compound & space group & system & functional & remark & result & observed \\
\hline
monoclinic PbSe3Te2Zn4 & Cm, #8 & same cell size and shape as PbCd4Te2Se3 & GW (G0W0@PBEsol) & - & calculated band gap Eg 1.8 eV & - \\
tetragonal BiHf2SbSc2 & I4mm, #107 & - & HSE06 & - & lowest optical phonon frequency at Γ (imaginary shown as negative) 75.30 cm-1 & - \\
orthorhombic CdMg2Ru & Imm2, #44 & - & PBEsol & - & E_form 0.0 eV/atom & - \\
In2Ga3P3Se3 & Pmm2 & - & SCAN+rVV10 & - & calculated band gap Eg 0.8 eV & - \\
tetragonal Al5Rh4Ru & P4/m, #83 & - & PBEsol & - & density of states within about 0.2 eV of the Fermi energy 0.159 states/eV per atom; G_VRH 123.6 GPa; Young's modulus (Voigt–Reuss–Hill average) 311.2 GPa; elastic stiffness coefficient c11 381.4 GPa; elastic stiffness coefficient c12 130.0 GPa; elastic stiffness coefficient c13 134.7 GPa & - \\
hexagonal MgPbSSe & P-6m2, #187 & - & LDA & without LO-TO splitting & ω_max(Γ) 351 cm-1 & - \\
orthorhombic AlAuO2 & Pna2_1, #33 & - & optPBE-vdW & - & calculated band gap Eg 1.7 eV & - \\
orthorhombic ordered NaAl0.5In0.5H4 & Amm2, #38 & - & PET-OMat-S (machine-learned potential) & - & E_form -0.1 eV/atom & - \\
rhombohedral LiN3 & R-3m, #166 & - & PET-MAD-S 1.6 (machine-learned potential) & doubtful: the cell is unstable against strain in DFT & elastic stiffness coefficient c11 59.55 GPa; elastic stiffness coefficient c12 20.36 GPa; elastic stiffness coefficient c13 16.27 GPa; elastic stiffness coefficient c33 182.1 GPa; elastic stiffness coefficient c44 -8.19 GPa & - \\
Mn3Pt & Pm-3m & - & optB88-vdW & - & net magnetization 0.4 Bohr magnetons per atom & - \\
monoclinic Bi6LaLu2Y3 & C2/m, #12 & - & PBEsol & - & bulk modulus B0 58 GPa & - \\
tetragonal GaLuTi & P4/nmm, #129 & - & LDA & - & density of states within about 0.2 eV of the Fermi energy 1.073 states/eV per atom & - \\
hexagonal PdScSi & P-62m, #189 & - & r2SCAN & - & electron-phonon resistivity at 300 K 36 μΩ cm & - \\
hexagonal MoP & - & +3% [0001]/[11-20] shear strain & PBEsol+DMFT & - & largest lasting magnetic moment of any d shell in the paramagnetic regime 0.077 μB; largest unscreened (instantaneous) d-shell local moment 1.716 μB; QP mass enhancement 1.089 & - \\
tetragonal perovskite KNbO3 & - & [001] axis strained uniaxially by -3% & PBEsol & doubtful: two programs disagree under PBEsol & lowest optical phonon frequency at Γ (imaginary shown as negative) -193.4 cm-1 & - \\
tetragonal Mo5Ta2 & I4/mmm, #139 & - & PET-MAD-S 1.6 (machine-learned potential) & - & bulk modulus B0 172 GPa & - \\
AlP & P42/mnm & +3% uniaxial strain along [001], other dimensions held & TASK & - & calculated band gap Eg 2.6 eV & unstrained AlP (zincblende, F-43m): band gap = 2.45 eV (298 K, indirect) \\
rhombohedral CGaZr2 & R-3m, #166 & - & vdW-DF3-opt1 & - & density of states within about 0.2 eV of the Fermi energy 0.357 states/eV per atom; mean magnitude of the group velocity on the Fermi surface 4.997 10⁵ m/s & - \\
rhombohedral Nb3Ta2W & R-3m, #166 & - & PBEsol+DMFT & - & largest lasting magnetic moment of any d shell in the paramagnetic regime 0.000 μB; largest unscreened (instantaneous) d-shell local moment 1.718 μB; QP mass enhancement 1.039 & - \\
cubic Pd3V & Pm-3m, #221 & +2.4% biaxial strain parallel to (111) & PBEsol & not the ground state & average volume per atom 15 Å³ per atom & unstrained Pd3V (I4/mmm): volume = 14.34 Å³/atom (diffraction) \\
trigonal Ag2Rh3Sb & P-3m1, #164 & +1.2% biaxial strain parallel to (0001) & PET-OMAD-S (machine-learned potential) & - & average volume per atom 16 Å³ per atom & - \\
monoclinic O4ScV & P2/c, #13 & - & r2SCAN & - & shortest Sc–X distance (X in the first shell) 2.088 Å; first-shell Sc bond distance (max.) 2.396 Å & - \\
rhombohedral GaN4Sc2Y & R3m, #160 & - & PBEsol & - & E_form -1.5 eV/atom & - \\
PbGe2F6 & C2/m & - & HSE06 & - & calculated minimum direct band gap 4.629 eV & - \\
orthorhombic Ca2Si3 & Immm, #71 & - & PBEsol & - & lowest optical phonon frequency at Γ (imaginary shown as negative) 141.0 cm-1; e-ph coupling constant 0.692; electron mean free path at 300 K 5.121 nm & - \\
triclinic ordered AuTlI1.5Br2.5 & P1, #1 & - & HISS+SOC & doubtful: it includes the strain energy of another functional's geometry & ΔE_mix vs. C2/m AuTlBr4 and C2/m AuTlI4 0.836 meV atom⁻¹ & - \\
trigonal GaIn5P4Sb2 & P3m1, #156 & - & r2SCAN & - & lowest optical phonon frequency at Γ (imaginary shown as negative) 26.17 cm-1; average κL at 300 K 9.109 W/m-K; κL (⊥ c, 300 K) 10.58 W/m-K; κl,avg (300 K, no isotope scattering) 9.153 W/m-K & - \\
tetragonal Cl5ORb2W & I4mm, #107 & - & r2SCAN & - & average volume per atom 27 Å³ per atom & - \\
La5YMo2O12 & P1 & - & r2SCAN & not the ground state & effective mass of electrons 1.86 m₀ & - \\
SiGe7 & P-4m2 & at 8 GPa & PBEsol & - & calculated minimum direct band gap 0.393 eV & - \\
rhombohedral AuTe2Y & R-3m, #166 & - & PET-OMat-S (machine-learned potential) & - & lowest optical phonon frequency at Γ (imaginary shown as negative) 43.03 cm-1; average κL at 300 K 1.217 W/m-K; κL (⊥ c, 300 K) 1.028 W/m-K; phonon thermal conductivity along the c-axis at 300 K 1.595 W/m-K; κl,avg (300 K, no isotope scattering) 1.220 W/m-K & - \\
tetragonal CrMoNi8 & P4/m, #83 & - & MACE-MPA-0 (machine-learned potential) & - & E_form 0.0 eV/atom & - \\